Simulation summary

HISS run on CH₆BF₄N₃ in R3m finished: theoretical smallest direct gap = 8.316 eV [observed: optical gap = 6.42 eV (UV transmission cut-off edge)]
HSE06+D3(BJ) run on C₆Cl₄S₄ in P2₁/c, +1.2% uniaxial strain along [001] finished: theoretical band gap = 2.0 eV
SCAN+rVV10 run on intermetallic HfMoNb in P3m1 finished: formation energy = 0.0 eV per atom
CHGNet 0.3.0 (machine-learned potential) run on Ti2W10Al3Cu in Fmm2, +4.5% biaxial strain in the (001) plane, other dimensions held finished: energy relative to the unstrained cell = 103.1 meV/atom, mean in-plane stress, positive in tension = 20.64 GPa
DFT-PBEsol run on CsCl-type InLa in Pm-3m finished: density of states within about 0.2 eV of the Fermi level = 0.574 states/eV per atom, mean Fermi velocity = 3.282 10⁵ m/s, shear modulus (Hill average) = 21.09 GPa, Young's modulus (Hill average) = 56.06 GPa, elastic constant C11 = 64.72 GPa, elastic constant C12 = 49.81 GPa
rev-vdW-DF2 run on Hf2SnS4Se2 in P-3m1 finished: theoretical smallest direct gap = 0.830 eV
DFT-HSE06 run on titanium rhodium phosphide (TiRhP) in Pnma, on the lattice of ZrRhP finished: theoretical band gap = 0.0 eV
DFT-HSE06 run on niobium vanadium chromium nitride (Nb₃VCrN₅) in R3m finished: theoretical band gap = 0.0 eV
PET-OMAD-S (machine-learned potential) run on In2Al2PSb3 in R3m finished: bulk modulus = 50 GPa
SevenNet-0 (machine-learned potential) run on LaAsSb in P4/nmm finished: volume = 28 Å³ per atom
r²SCANh run on Mo₃Se₄Te₂ in P3m1, at 1 GPa finished: theoretical band gap = 1.1 eV
AM05 run on SrMg5Te6 in C2/m (remark: doubtful: it includes the strain energy of another functional's geometry) finished: formation energy = -1.0 eV per atom